According to SevenNet-0 (machine-learned potential), indium bismuth sulfide (InBiS2) in C2/m, No. 12 (at a pressure of 6 GPa) has a mean atomic volume of 23.3 Å³ per atom.
According to MS2, indium gold antimonide (InAuSb) in F-43m, No. 216 has a mean atomic volume of 24.5 Å³ per atom.
According to MACE-MPA-0 (machine-learned potential), lanthanum tin oxide (La2SnO2) in I4/mmm, No. 139 has a mean atomic volume of 23.6 Å³ per atom.
At the r²SCAN level, the Sr-Pt-Ga-Sn compound SrPtGa2Sn in I4mm, No. 107 (at a pressure of 10 GPa) shows a mean atomic volume of 20.3 Å³ per atom.
At the PET-OMAD-S (machine-learned potential) level, Al2Y3 in P4/mmm (at 6 GPa) shows a mean atomic volume of 22.2 Å³ per atom.
According to HSE, Cr3Si-type Nb3Pt (-1% biaxial strain parallel to (110)) has a mean atomic volume of 16.9 Å³ per atom. When unstrained Nb3Pt (Pm-3n) is measured, the volume is 17.13 Å³/atom (diffraction).
At the GGA-PBEsol level, ilmenite CdSnO3 in R-3 (-1% uniaxial strain along [11-20]) shows a mean atomic volume of 12.9 Å³ per atom.
At the rev-vdW-DF2 level, SnPtS2Te2 in P2/m, No. 10 (+1.2% biaxial strain parallel to (001)) shows a mean atomic volume of 25.4 Å³ per atom.
At the PET-MAD-S 1.6 (machine-learned potential) level, HfTiZr2Ta4Ge4 in P4mm (+2% uniaxial strain along [100]) shows a mean atomic volume of 18.2 Å³ per atom.
According to r²SCAN, Cd2Zn3Se3Te2 in R3m, No. 160 (at a pressure of 1 GPa) has a mean atomic volume of 27.0 Å³ per atom.
At the HSE06+D3 level, C6H4F4Br2P2 in P-1, No. 2 shows a mean atomic volume of 16.3 Å³ per atom.
According to GGA-PBEsol, Al4GaN4As in I-4m2, No. 119 (uniaxially strained by -1.5% along [001]) has a mean atomic volume of 12.5 Å³ per atom.
At the LDA level, Mn2SnSe4 in I-42m shows a mean atomic volume of 23.6 Å³ per atom.
At the LDA level, CsRb3Mg2Sn2 in Pm shows a mean atomic volume of 40.0 Å³ per atom.
According to GGA-PBEsol, barium gold copper arsenide (Ba2AuCuAs2) in P-6m2, No. 187 has a mean atomic volume of 25.8 Å³ per atom.
According to r²SCAN, the Ag-Au-In compound Ag2Au3In in C2, No. 5 has a mean atomic volume of 18.1 Å³ per atom.
At the PET-OMAD-S+D3(BJ) (machine-learned potential) level, Sr2GeO4 in Fddd (+0.8% uniaxial strain along [100]) shows a mean atomic volume of 15.5 Å³ per atom.
At the r²SCAN level, lead cadmium selenide (Pb5CdSe6) in P-3m1, No. 164 (at a pressure of 2 GPa) shows a mean atomic volume of 27.4 Å³ per atom.
According to r²SCAN, AgCu7O4 in C2/m has a mean atomic volume of 13.5 Å³ per atom.
At the PET-OMat-S (machine-learned potential) level, Cs4Mg2Cd2Sb3As in Fmm2 (at 1.5 GPa) shows a mean atomic volume of 34.0 Å³ per atom.
According to MACE-MPA-0 (machine-learned potential), ZrCo7 in P-6m2 has a mean atomic volume of 12.1 Å³ per atom.
According to PET-OMat-S (machine-learned potential), molybdenum manganese arsenide (MoMnAs) in P-43m, No. 215 (uniaxially strained by +1.5% along [110]) has a mean atomic volume of 15.8 Å³ per atom.
At the LDA level, orthorhombic SiSe2 in Ibam (-3% biaxial strain in the (001) plane) (remark: doubtful: it relaxed to a cell whose proportions differ from the given one's by over 8%) shows a mean atomic volume of 24.3 Å³ per atom. When unstrained SiSe2 (Ibam) is measured, the volume is 28.25 Å³/atom (diffraction).
At the rSCAN level, Au2CuIn in I4/mmm shows a mean atomic volume of 17.1 Å³ per atom.